{"compound": "gray arsenic", "method": "DFT-LDA", "arithmetic mean of the Voigt and Reuss shear moduli [GPa]": 47.05, "Hill-averaged Young's modulus [GPa]": 113.5, "C11 [GPa]": 165.7, "C12 [GPa]": 39.24, "C13 [GPa]": 34.80, "C33 [GPa]": 73.38, "lab value": "Young's modulus = 75.8 GPa, C11 = 123.6 GPa (295 K, quoted from Pace et al.), C12 = 19.7 GPa (α-As), C13 = 62.3 GPa (295 K, quoted from Pace et al.), C33 = 58.7 GPa (trigonal, single crystal, 298 K)"}
{"compound": "SnSi5", "space_group": "P-3m1, No. 164", "system": "P dopant on a Si site (site 3 of 5), P doping level: 10%", "method": "DFT (PBEsol)", "near-Fermi-level density of states (DOS, window half-width ≈ 0.4 eV) [states/eV per atom]": 0.157}
{"compound": "rock-salt HfC", "space_group": "Fm-3m", "system": "(001) surface, 16.1 Å film", "method": "DFT (PBE)", "E_vac − EF [eV]": 4.26, "lab value": "HfC (Fm-3m): work function = 3.47 eV (298 K)"}
{"compound": "LiPt", "space_group": "P-6m2", "system": "(11-20) surface, 5.5 Å film", "method": "DFT (PBE)", "surface energy [J/m^2]": 1.46}
{"compound": "Zr2HfN3(001) slab", "space_group": "I4/mmm, No. 139", "system": "20.6 Å thin film", "method": "rev-vdW-DF2", "surface energy [J/m^2]": 1.89}
{"compound": "ordered Ga0.5Al0.5Te", "system": "Si dopant on a Ga site in a sheet, -0.8% in-plane biaxial strain, 1 in 9 substituted", "method": "DFT (PBEsol)", "remark": "doubtful", "E_vac − EF [eV]": 3.77}
{"compound": "Al4CuRu", "space_group": "R-3m, No. 166", "system": "neutral vacant Cu site, 24-site supercell", "method": "LAK", "near-Fermi-level density of states (DOS, window half-width ≈ 0.4 eV) [states/eV per atom]": 0.357}
{"compound": "GaMn2Si(100) slab", "space_group": "Pmn21, No. 31", "system": "3.8 Å thin film", "method": "DFT-LDA", "near-Fermi-level density of states (DOS, window half-width ≈ 0.2 eV) [states/eV per atom]": 0.856, "spin polarization near the Fermi level [%]": -39.09, "largest atomic spin magnetic moment [Bohr magnetons]": 2.830}
{"compound": "ordered Cd0.5Zn0.5S0.5Se0.5(11-20) slab", "space_group": "P3m1, No. 156", "system": "6.1 Å thin film", "method": "PET-OMAD-S (machine-learned potential)", "surface energy [J/m^2]": 0.30}
{"compound": "ordered In0.5Al0.5P0.5Sb0.5(11-20) slab", "space_group": "R3m, No. 160", "system": "6.5 Å thin film", "method": "DFT (PBE)", "ionization potential (IP) [eV]": 5.07}
{"compound": "Sn2Si2GeC3", "space_group": "Fmm2, No. 42", "method": "DFT (PBE)", "near-Fermi-level density of states (DOS, window half-width ≈ 0.4 eV) [states/eV per atom]": 0.063, "ΔH_mix relative to SnSiGe2 (P-4m2) and SnSiC2 (P-4m2) [meV/atom]": 212.0}
{"compound": "GeGa2Te4", "space_group": "R3m", "system": "sheet, 1 layer", "method": "rVV10", "near-Fermi-level density of states (DOS, window half-width ≈ 0.2 eV) [states/eV per atom]": 0.275}